Simulation summary

crystal, symmetry, system, method, remark, result, observed
Rb2GeClBr5, "I4mm, no. 107", "biaxial ε∥ = +0.8%, (001) plane", MGGAC, doubtful, directionally averaged hole effective mass (harmonic mean) 1.431 m0, -
MgIrRhAl, "F-43m, no. 216", -, DFT (PBEsol), -, heat of formation -0.73 eV per atom, -
BiS2, "C2/m, no. 12", +0.8% uniaxial deformation along [001], HSE06+D3(BJ), -, theoretical band gap Eg 1.73 eV, "BiS2 (monoclinic high-pressure phase, C2/m): band gap = 1.1 eV (powder, UV-Vis-NIR spectroscopy)"
Mg2V2O7, "P-1, no. 2", -, r²SCAN+rVV10, -, V/N 11.9 Å3/atom, volume = 12.13 Å³/atom (diffraction)
Mg2SnS2Te, "P3m1, no. 156", -, HSE06 hybrid DFT, -, theoretical band gap Eg 0.94 eV, -
In3AsSb2, "Cm, no. 8", +1.6% uniaxial deformation along [010], DFT (PBEsol), -, DOS near EF (about ±0.2 eV) 0.402 states/eV per atom, -
CrRh3, "Pm-3m, no. 221", +1.2% uniaxial deformation along [111], r2SCAN meta-GGA, -, V/N 13.7 Å3/atom, -
Rh5Sn3, "Cmmm, no. 65", "biaxial ε∥ = -3.6%, (001) plane", WC, -, DOS near EF (about ±0.2 eV) 0.646 states/eV per atom, -
AlGaTeSSe, "Pc, no. 7", under +3.38% shear between [100] and [010], DFT (PBEsol), -, directionally averaged hole effective mass (harmonic mean) 0.472 m0; energy relative to the unstrained structure 2.313 meV/atom; shearing stress 0.782 GPa, -
Cs2PdHgBr6, "I4/mmm, no. 139", -3% uniaxial deformation along [100], HSE06 hybrid DFT, -, theoretical lowest direct band-gap energy E_dir 2.614 eV; energy relative to the unstrained structure 1.371 meV/atom; σ_uniaxial (tensile > 0) -0.405 GPa, -
Si5CSn4, R3m, "+1% biaxial strain in the (11-20) plane, other dimensions held", PET-OMAD-S (machine-learned potential), -, "energy relative to the unstrained structure 2.481 meV/atom; average in-plane normal stress (+ tensile, − compressive) 1.654 GPa", -
CaScIrPt, "Amm2, no. 38", -, MACE-MPA-0 (machine-learned potential), doubtful: it relaxed to a cell whose proportions differ from the given one's by over 8%, "shear modulus (VRH average) 22.15 GPa; Young's modulus (Voigt–Reuss–Hill average) 60.30 GPa; ν (Hill average) 0.361; longitudinal wave speed cL in a polycrystal 3.232 km/s; speed of sound (shear waves, polycrystal) 1.506 km/s; elastic-constant Debye temperature TD 185.7 K", -